Computed values

Fe4GeSi3 (R3) was studied in MACE-MPA-0 (machine-learned potential), where its volume equals 11.2 Å³ per atom.

ordered CdSe₀.₅Te₀.₅ (R3m) ((0001) biaxial strain, ε = -1%) was studied in DFT-PBEsol, where its volume equals 30.8 Å³ per atom.

Within SevenNet-0 (machine-learned potential), Ba2 O1 Te1 (R3̄m) ((112̄0) biaxial strain, ε = +0.75%) is found to have a volume of 31.6 Å³ per atom. In the lab, unstrained Ba2 O1 Te1 (P4/nmm) shows a volume of 31.49 Å³/atom (200 K, diffraction).

Within PET-OMat-S (machine-learned potential), titanium dibromide (Fm3̄m) is found to have a volume of 24.8 Å³ per atom.